HSE06 predicts that Ca2Nb2O7 in Fd-3m has an atomic volume of 12.8 Å³/atom. When Ca2Nb2O7 (Fd-3m) is measured, the volume is 12.56 Å³/atom (diffraction).
r²SCAN gives the (211) face of CuPd5S8 in F-43m an E_surf of 0.68 J m⁻².